Calculated properties

With r²SCAN+rVV10, we obtain for VOCl in Pmmn a volume of 16 A^3/atom. Measurements on it find a volume of 16.44 Å³/atom (diffraction).

With GFN1-xTB (tight binding), we obtain for Th2S3-type Ti2O3 in Pnma a volume of 9 A^3/atom. As measured, Ti2O3 (R-3c) has a volume of 10.44 Å³/atom (diffraction).

With PBE, we obtain for rhombohedral NbTaLi2S6 in #146 a volume of 20 A^3/atom.

Calculations on rhombohedral CdZnTe2 in #160 with PBE+D3(BJ) yield a volume of 32 A^3/atom.

Calculations on cubic HgNa3 in #225 with WC yield a volume of 28 A^3/atom.

With LDA, we obtain for monoclinic tantalum pentoxide (Ta2O5) in #12 (initial symmetry C2/m) a volume of 13 A^3/atom. In experiments on Ta2O5 (Pmmm), the volume is 12.73 Å³/atom (diffraction).

With PBE, we obtain for rhombohedral Sn2CGe in #160 (-0.5% biaxial strain parallel to (10-10)) a volume of 23 A^3/atom.

With PBE+U, we obtain for trigonal VMgNaF6 in #163 a volume of 12 A^3/atom.

Calculations on orthorhombic ZnMnO2 in #26 (-2% biaxial strain parallel to (001)) with PBE yield a volume of 13 A^3/atom.

With PBE, we obtain for orthorhombic ZrSi2O6 in #21 (+4.5% biaxial strain parallel to (010)) a volume of 18 A^3/atom.

Calculations on tetragonal AlInSb2 in #115 (P = 8 GPa) with PBE+SOC yield a volume of 29 A^3/atom.

With SevenNet-0 (machine-learned potential), we obtain for In2AlN3 in Cmc21 (at 20 GPa) a volume of 13 A^3/atom.

Calculations on monoclinic zirconium germanate (ZrGeO4) in #11 (P = 6 GPa) with PBEsol yield a volume of 11 A^3/atom. Experiment gives ZrGeO4 (I41/a) at ambient pressure a volume of 10.41 Å³/atom (diffraction).

With GFN1-xTB (tight binding), we obtain for rhombohedral GaInN2 in #160 a volume of 15 A^3/atom.

With EAM (force field), we obtain for rhombohedral CoMo in #166 (+1.5% biaxial strain parallel to (0001)) a volume of 14 A^3/atom.

Calculations on orthorhombic CuAgCo in #44 with PET-OMat-S (machine-learned potential) yield a volume of 14 A^3/atom.